[DFT (PBEsol)] silver nitrate in R3m: calculated band gap = 1.44 eV
[LAK] HgCd2S2Se in P3m1, -2.4% biaxial strain in the (0001) plane, other dimensions held: calculated band gap = 0.78 eV
[HSE06 hybrid DFT] MgCoO2 in Cm (remark: not the ground state): calculated band gap = 2.71 eV
[B3LYP] w-boron nitride: calculated band gap = 7.29 eV; vs experiment: BN (P63/mmc): optical gap = 5.96 eV (luminescence excitation)
[r2SCAN meta-GGA] Cr6Cu2CN in Fm-3m, +3.6% biaxial strain in the (111) plane: calculated band gap = 0.00 eV
[DFT (PBE)] InGaSc2N4 in R3m, +3% biaxial strain in the (0001) plane: calculated band gap = 1.11 eV
[DFT (PBE)] Mg4As2O9 in P-3c1, P-3c1 order with 50% unlike pairs: calculated band gap = 3.08 eV
[DFT-LDA] LiO4Br, sheet: calculated band gap = 3.07 eV
[GW (G0W0@LDA)] Sn2S3Se in P3m1: calculated band gap = 1.08 eV
[HSE06@PBE] Si5GeN8 in Pm, -2.4% biaxial strain in the (100) plane: calculated band gap = 5.69 eV
[rev-vdW-DF2] gamma-triphosphorus pentanitride in Imm2, at 6 GPa: calculated band gap = 2.60 eV; vs experiment: P3N5 (amorphous): optical gap = 5.1 eV (film, approximate value)
[r2SCAN meta-GGA] bcc cesium, -0.8% uniaxial strain along [001]: calculated band gap = 0.00 eV; vs experiment: unstrained Cs (bcc, Im-3m): band gap = 0 eV (a metal, no gap)
[DFT (PBE)] BaSrHf2O6 in P4/mmm: calculated band gap = 3.72 eV
[DFT (PBEsol)] WMoN2 in Pmm2, +4.5% shear strain between [001] and [100]: calculated band gap = 0.00 eV
[r2SCAN+D3(BJ)] SnSSe in P6_3mc, +0.8% biaxial strain in the (0001) plane: calculated band gap = 0.78 eV; vs experiment: SnSSe (alloy, P-3m1): band gap = 1.59 eV (nanostructure, diffuse reflectance)
[HSE06 hybrid DFT] CaSc2TiO6 in Imm2: calculated band gap = 4.54 eV
[HSE06 hybrid DFT] MnZnS2 in Cm, -0.5% biaxial strain in the (001) plane: calculated band gap = 3.02 eV
[GW (G0W0@PBE)] wurtzite aluminum arsenide in P6_3mc: calculated band gap = 2.39 eV; vs experiment: AlAs (F-43m): band gap = 2.16 eV (approximate)
[DFT-LDA] Ta3NbC3Si in Immm: calculated band gap = 0.00 eV
[HSE06@PBE] Na3InF6 in Fm-3m, at 20 GPa: calculated band gap = 7.48 eV
[HSE06 hybrid DFT] HfSnSeS3, sheet, +2% uniaxial strain along a shortest lattice vector: calculated band gap = 0.86 eV
[HSE06 hybrid DFT] In2Ga3P5 in C2, on the lattice of In2Ga3As5: calculated band gap = 0.96 eV; vs experiment: Ga0.6In0.4P (alloy, F-43m): optical gap = 1.85 eV (approximate, 3.5-4 nm film made by ion implantation on GaP(111), optical absorption)
[r2SCAN meta-GGA] VCo2Ge in Fm-3m, at 12 GPa: calculated band gap = 0.00 eV
[HSE06@PBE] SnSi2O6 in C222, on the lattice of GeSi2O6: calculated band gap = 5.20 eV